{"compound": "Al2TlLiTe4", "space_group": "I422", "method": "r2SCAN+rVV10", "atomic volume [Å³/atom]": 29.2}
{"compound": "Zn2Sb3I", "space_group": "C2/c", "method": "HSE06 hybrid DFT", "atomic volume [Å³/atom]": 30.1}
{"compound": "zircon-type yttrium arsenate", "space_group": "I41/amd", "method": "r2SCAN meta-GGA", "atomic volume [Å³/atom]": 13.1, "experiment": "volume = 12.40 Å³/atom (diffraction)"}
{"compound": "BeLaN2", "space_group": "C2/m", "method": "r2SCAN meta-GGA", "atomic volume [Å³/atom]": 13.1}
{"compound": "RuNi2LaB2", "space_group": "Cccm", "method": "r2SCAN meta-GGA", "atomic volume [Å³/atom]": 12.2}
{"compound": "Th6YC", "space_group": "R3m", "method": "r2SCAN meta-GGA", "atomic volume [Å³/atom]": 29.6}
{"compound": "Ac2CaBaTe4", "space_group": "R-3m", "method": "r2SCAN+rVV10", "atomic volume [Å³/atom]": 37.0}
{"compound": "Pd2Sb", "space_group": "Fm-3m", "method": "r2SCAN meta-GGA", "atomic volume [Å³/atom]": 19.5}
{"compound": "Ni2YbSi2", "space_group": "I4/mmm", "method": "r2SCAN meta-GGA", "atomic volume [Å³/atom]": 14.7}
{"compound": "Th2COF2", "space_group": "R3m", "method": "HSE06 hybrid DFT", "atomic volume [Å³/atom]": 16.0}
{"compound": "ScAsP4", "space_group": "P21/m", "method": "HSE06 hybrid DFT", "atomic volume [Å³/atom]": 19.1}
{"compound": "Th3CaAs4", "space_group": "Pm-3m", "method": "r2SCAN meta-GGA", "atomic volume [Å³/atom]": 27.1}
{"compound": "BaCu2S2", "space_group": "P-3m1", "method": "r2SCAN+rVV10", "atomic volume [Å³/atom]": 19.8, "experiment": "BaCu2S2 (Pnma): volume = 19.51 Å³/atom (diffraction)"}
{"compound": "GaCaC3", "space_group": "P6/mmm", "method": "r2SCAN meta-GGA", "atomic volume [Å³/atom]": 13.9}
{"compound": "Nb3K5O10", "space_group": "R3m", "method": "r2SCAN meta-GGA", "atomic volume [Å³/atom]": 16.5}
{"compound": "PbO (lead(II) oxide)", "space_group": "P4/nmm", "method": "HSE06 hybrid DFT", "atomic volume [Å³/atom]": 22.3, "experiment": "volume = 19.83 Å³/atom (295 K, diffraction)"}
{"compound": "CsTa2O5F", "space_group": "Imma", "method": "r2SCAN+rVV10", "atomic volume [Å³/atom]": 16.1}
{"compound": "Cs3SbBr6", "space_group": "Fm-3m", "method": "DFT (PBE)", "atomic volume [Å³/atom]": 48.4}
{"compound": "AlTiMg6B4", "space_group": "P-6m2", "method": "r2SCAN meta-GGA", "atomic volume [Å³/atom]": 14.9}
{"compound": "PrLiBr2", "space_group": "P63/mmc", "method": "r2SCAN+rVV10", "atomic volume [Å³/atom]": 24.1}
{"compound": "ZrBeGe", "space_group": "P63/mmc", "method": "r2SCAN meta-GGA", "atomic volume [Å³/atom]": 15.1}
{"compound": "OsW3Lu2", "space_group": "R-3m", "method": "r2SCAN meta-GGA", "atomic volume [Å³/atom]": 18.7}
{"compound": "Mo3Tc", "space_group": "Fm-3m", "method": "r2SCAN meta-GGA", "atomic volume [Å³/atom]": 15.3}
{"compound": "In2MgSe2S2", "space_group": "R-3m", "method": "r2SCAN+rVV10", "atomic volume [Å³/atom]": 25.5}